DFT results

formula	symmetry	case	experiment	method	remark	theoretical smallest direct gap [eV]
ordered CdS₀.₈Se₀.₂	Imm2	(100) slab, film thickness 4.2 Å	-	DFT-PBEsol	-	2.055
AsGa₂N	R3m	(112̄0) slab, film thickness 7.1 Å	-	DFT-PBE	-	0.604
ordered Mg₀.₅Zn₀.₅O	P3m1	(112̄0) slab, film thickness 6.5 Å	Mg0.5Zn0.5O (alloy, P63mc): band gap 4.5 eV (film)	PBE0@PBE	-	4.764
w-AlN	-	-	band gap 6.2 eV (adamantine, 300 K)	PBE+D3	-	4.170
P₂PtSe₆Sn	C2	sheet, 1L	-	rev-vdW-DF2	-	0.985
ordered Cd₀.₅Zn₀.₅Se	Pmc2₁	(010) slab, film thickness 7.2 Å	bulk Cd0.5Zn0.5Se (alloy, F-43m): band gap 2.1 eV (experimental value quoted from Adachi's 2009 compilation)	PBEsol+U	-	1.708
ordered In₀.₈Ga₀.₂P	Imm2	-	In0.8Ga0.2P (alloy, F-43m): band gap 1.54 eV (single crystal, 300 K, direct, absorption)	DFT-r2SCAN	-	1.226
delafossite AgRhO2	R-3m	(11-20) surface, 6.2 Å film	-	DFT-PBE	doubtful: the gap is so narrow that the bands may be crossed or inverted	0.229
beta-Lu₂O₇Si₂	-	(110) slab, film thickness 15.8 Å	bulk Lu2O7Si2 (C2/m): optical gap 7.15 eV (10 K, exciton peak in synchrotron VUV luminescence excitation)	DFT-PBEsol	-	4.103
NiO	P4₂/mmc	(101) slab, film thickness 7.3 Å	bulk NiO (R-3m): band gap 4.0 eV (powder, O K-edge x-ray emission and absorption)	PBEsol+U	-	1.474
Hg₂S₂SeZn	P3m1	(112̄0) slab, film thickness 4.2 Å	-	DFT-HSE06	-	2.446
AlGa₂NP₂	-	(010) film, ≈7-Å-thick layer with the outermost P substituted by As, indices in the ordered crystal's lattice basis	-	DFT-PBE	-	1.765
wurtzite AlAs	-	(101̄0) slab, film thickness 10.4 Å	bulk AlAs (zincblende, F-43m): smallest direct gap 2.95 eV (300 K)	HSE06@PBE	-	2.365
ordered MgS₀.₅Se₀.₅	P3m1	(112̄0) slab, film thickness 10.4 Å	-	HSE06@PBE	-	3.927
SnGe5	P3m1	(11-20) surface, 4.2 Å film, hydrogen-capped	-	PBE+D3	-	1.984
corundum-type In₂O₃	R3̄c	-	In2O3 (cubic bixbyite, Ia-3): band gap 2.9 eV	HSE06@PBE	-	2.681
Cl₂Sr	Pnnm	(100) slab, film thickness 16.5 Å	bulk Cl2Sr (Fm-3m): band gap 7.5 eV (Cl K and L2)	r2SCAN+D3(BJ)-ATM	-	5.772
cubic Ag₂O	-	(111) slab, film thickness 8.1 Å	bulk Ag2O (Pn-3m): band gap 1.2 eV	HSEsol	-	1.582
ordered PbTe₀.₅S₀.₅	R3̄m	(112̄0) slab, film thickness 8.7 Å	-	HSEsol	-	1.660
SeTe₅	C2	-	-	HSE06@PBE	-	0.666
thortveitite-type As₂Mg₂O₇	-	(110) slab, film thickness 10.2 Å	-	HSE06@PBE	-	5.457
GaK₃P₂	C2/c	(110) slab, film thickness 14.6 Å	-	HSE06@PBE	-	1.841
BiSSbTe₂	C2/m	sheet, 2 layers thick	-	PBE0@PBE	-	1.301
wurtzite InSb	P6₃mc	(112̄0) slab, film thickness 11.7 Å	bulk InSb (ZnS type, F-43m): band gap 0.17 eV (298 K)	r2SCAN+rVV10	-	0.946
HINaRb	P4mm	-	-	HSE06@PBE	-	4.602
rhombohedral Bi2Se3	R-3m	sheet, 1 layer	Bi2Se3 (tetradymite-type, 2 quintuple layers, R-3m): optical gap 0.8 eV (few layers, film, 2 layers, optical absorption)	PBE+D3	-	1.311
Mg₂O₃Zn	P3̄m1	(101̄0) slab, film thickness 10.4 Å	-	DFT-PBEsol	doubtful: the gap is so narrow that the bands may be crossed or inverted	0.131
Si2CGe	P3m1	(11-20) surface, 3.5 Å film	-	optB88-vdW	-	0.246
CsO	Immm	(010) slab, film thickness 12.7 Å	-	HSE06@PBE	-	2.571
CGe₄Si₅	Imm2	(100) slab, film thickness 3.7 Å	-	PBEsol0	-	2.092
zincblende InN	-	(110) slab, film thickness 5.3 Å	bulk InN (zincblende, F-43m): band gap 0.61 eV (direct)	DFT-PBE	-	0.767
rocksalt PbSe	-	(110) slab, film thickness 13.2 Å	bulk PbSe (rocksalt, Fm-3m): smallest direct gap 0.29 eV (300 K)	DFT-r2SCAN	-	1.214